Computed values

Task: estimate the GGA-PBEsol result for Hf4Zr2FeAs2 in Amm2 (uniaxially strained by -1% along [010]).
Answer: density of states within about 0.2 eV of the Fermi level 0.890 states/eV per atom, energy relative to the unstrained cell 1.133 meV/atom and uniaxial stress, positive in tension -1.693 GPa

Q: What does r²SCAN+rVV10 give for InSc3STe5 in Cm?
A: The mean distance from the Sc site to its 6 nearest neighbours is 2.884 Å.

Q: What does PET-OMat-S (machine-learned potential) give for Sn13C in I-4m2?
A: The formation energy is 0.25 eV per atom.

Task: estimate the N12 result for SrPdCu4 in P-6m2 (+1.5% biaxial strain in the (0001) plane, other dimensions held) (remark: doubtful: the k-mesh, or the interpolation on it, may be too coarse).
Answer: density of states within about 0.2 eV of the Fermi level 0.310 states/eV per atom

Task: estimate the GGA-PBEsol result for In2Al2PSb3 in P-4m2.
Answer: electron effective mass 0.05 electron masses

Task: estimate the GGA-PBEsol result for InScN2 in P-6m2.
Answer: energy relative to the P-3m1 order with 50% unlike pairs 33.30 meV/atom

Q: What does GGA-PBEsol give for AgCuZnSiTe4 in I-4?
A: The lowest optical phonon at the zone centre (negative if imaginary) is 38.79 cm⁻¹.

Q: What does SCAN+rVV10 give for ScPTe in P4/nmm?
A: The density of states within about 0.2 eV of the Fermi level is 0.416 states/eV per atom.

Task: estimate the SevenNet-0 (machine-learned potential) result for Cd5Zn2Se7 in R3m.
Answer: shear modulus (Hill average) 14.60 GPa, Young's modulus (Hill average) 39.67 GPa, elastic constant C11 69.15 GPa, elastic constant C12 35.94 GPa, elastic constant C13 33.25 GPa and elastic constant C33 77.82 GPa

Task: estimate the rev-vdW-DF2 result for HfSn2S5Se in Cm (pressurized to 1.5 GPa).
Answer: electron effective mass 1.06 electron masses

Q: What does PBEsol+SOC give for CaMnTeSO8 in P3m1?
A: The largest spin moment on one atom is 4.432 μB and the largest orbital moment on one atom, in size is 0.001 μB.

When unstrained CsMnSb (P4/nmm) is measured, the ordered moment is 4.31 μB (for Mn, at 10 K, by neutron diffraction).
Q: What does SCAN give for CsMnSb in P4/nmm (in the RbMnSb lattice)?
A: The hole mass (harmonic mean over directions) is 0.688 m_e and the largest spin moment on one atom is 4.192 μB.

Q: What does GGA-PBEsol give for Cu2CdSiS2Se2 in Fmm2 (remark: doubtful)?
A: The static dielectric constant is 11.7.

Task: estimate the MACE-MPA-0 (machine-learned potential) result for Ga6BAs7 in R3m (remark: without LO-TO splitting).
Answer: highest zone-center phonon 431 cm⁻¹

Task: estimate the DD-r²SCANH result for InAlS2Se in Cmc21 (biaxial ε_∥ = -1.5%, (010) plane).
Answer: theoretical band gap 3.27 eV

Task: estimate the SOGGA11 result for Rb4F3Br in Pmmm.
Answer: volume 37.9 Å³ per atom